Calculated properties

Within DFT-HSE06, Ba3O2Cl (space group C2/m, monoclinic) is found to have a theoretical minimum vertical gap between the valence and conduction bands of 0.81 eV.

Experimentally, AgSbO3 (Fd-3m) has a band gap of 2.3 eV (powder, spectroscopic ellipsometry). AgSbO3 (space group Fd-3m, cubic) (based on the r2SCAN crystal structure) was studied in G0W0 from r2SCAN, plus r2SCAN's shift by spin-orbit coupling, where its theoretical minimum vertical gap between the valence and conduction bands equals 2.61 eV.

Measurements on CuGaS2 (I-42d) find a band gap of 2.53 eV (with an exciton binding energy of 29 meV added, extrapolated to 0 K, by photoluminescence, on a single crystal) and a band gap of 2.53 eV (chalcopyrite, 298 K, direct). chalcopyrite CuGaS2 (space group I-42d) was studied in GW (G0W0 from r2SCAN), where its theoretical minimum vertical gap between the valence and conduction bands equals 2.16 eV, its bandgap calculated with spin–orbit coupling (SOC) equals 2.15 eV and its theoretical direct band gap with SOC equals 2.15 eV.

Ag2In2TeSe3 (space group C2, monoclinic) was studied in GW (G0W0 from r2SCAN), where its theoretical minimum vertical gap between the valence and conduction bands equals 1.07 eV, its bandgap calculated with spin–orbit coupling (SOC) equals 1.00 eV and its theoretical direct band gap with SOC equals 1.00 eV.